Sn$_{4}$Ta$_{4}$TeSe$_{3}$ (space group I4mm, no. 107) by rVV10 -> calculated bandgap 0.00 eV
Na$_{2}$ZnBr$_{4}$ (space group Cmmm, no. 65), +1% isotropic strain within the (001) plane by HSE06 -> calculated bandgap 4.46 eV
Sn$_{6}$H$_{12}$N$_{3}$OP (space group R3m, no. 160) by HSE06+D3 -> calculated bandgap 3.35 eV
Zr$_{4}$MoGa (space group P4/mcc, no. 124) by HSE06 -> calculated bandgap 0.00 eV
double perovskite Ba$_{2}$DySbO$_{6}$ by PBEsol+SOC -> calculated bandgap 0.00 eV; vs experiment: band gap = 4.52 eV (UV-Vis reflectance)
CsRbNiF5 (space group Imm2) by PBEsol -> calculated bandgap 1.16 eV
TiWCSi (space group R3m, no. 160), under biaxial strain of +2.4% in the (0001) plane, other dimensions fixed by HSE06 -> calculated bandgap 0.00 eV
RuGaCl$_{6}$ (space group R$\bar{3}$, no. 148), -1.5% isotropic strain within the (0001) plane by PBEsol -> calculated bandgap 0.00 eV
Ta3CrAl2C2 (space group P3m1), +2% biaxial strain in the (0001) plane by HSE06 -> calculated bandgap 0.00 eV
CO$_{2}$ (space group P4$_{2}$/mnm, no. 136) by HISS -> calculated bandgap 9.32 eV
ordered MgSe$_{0.75}$S$_{0.25}$ (space group P$\bar{4}$3m, no. 215) by r2SCANh -> calculated bandgap 3.96 eV
TiZr$_{3}$SSe$_{7}$ (space group P3m1, no. 156) by HSEsol -> calculated bandgap 0.63 eV
Na2Hg2CaBi2 (space group R-3m), -2% biaxial strain in the (0001) plane by HSE06 -> calculated bandgap 0.00 eV
Fe2CoCuB4 (space group Imm2), -1.6% uniaxial strain along [100] by r²SCAN -> calculated bandgap 0.00 eV
CrInO4 (space group P-3m1) by HSE06 -> calculated bandgap 3.22 eV
Co$_{4}$Ga$_{3}$Sn (space group P4/mmm, no. 123), +1.5% strain along the [100] axis, no transverse cell relaxation by MS2 -> calculated bandgap 0.00 eV
ordered Cs$_{1.5}$Rb$_{1.5}$Bi (space group P3m1, no. 156), +1.6% isotropic strain within the (0001) plane by vdW-DF2 -> calculated bandgap 0.00 eV
RhIn2 (space group Fm-3m) by LDA -> calculated bandgap 0.00 eV
Sb3TeS2 (space group P-3m1) by HSE06+D3(BJ) -> calculated bandgap 0.45 eV
BiInCs₂I₆ (space group Fm-3m) by HSE06 -> calculated bandgap 0.69 eV
Pt$_{5}$AlGe (space group P4/mmm, no. 123), in the Pt$_{5}$InGe lattice by r2SCAN+SOC -> calculated bandgap 0.00 eV
Nb$_{3}$W$_{3}$Mo$_{2}$ (space group Cmm2, no. 35), +1% [100] uniaxial strain by r²SCAN -> calculated bandgap 0.00 eV
Cd3Zn5S4Se4 (space group P3m1) by DD-PBE0 -> calculated bandgap 1.86 eV
Sb$_{4}$Te$_{4}$Se$_{3}$S (space group P1, no. 1), -1% [010] uniaxial strain by HSE06 -> calculated bandgap 0.00 eV
Ga3Al5P7As (space group R3m), -0.75% biaxial strain in the (0001) plane by HSE06 -> calculated bandgap 2.08 eV
C$_{16}$H$_{11}$IO (space group P1, no. 1) by HSE06+D3 -> calculated bandgap 3.02 eV
TaNb$_{2}$VN$_{4}$ (space group Pmm2, no. 25), at 3 gigapascals by PBEsol -> calculated bandgap 0.00 eV
Al8SiCN4S2 (space group Amm2), -1.5% uniaxial strain along [100] by BLYP -> calculated bandgap 0.00 eV
C$_{8}$H$_{10}$ClN$_{3}$O (space group P$\bar{1}$, no. 2), at 0.5 gigapascals by HSE06+D3(BJ) -> calculated bandgap 3.71 eV
MgYPd (space group P63/mmc) by LDA -> calculated bandgap 0.00 eV
TaV2C2 (space group Immm) by HSE06 -> calculated bandgap 0.00 eV
Mo2InGaO8 (space group Imm2), at 7.5 GPa by WC -> calculated bandgap 0.00 eV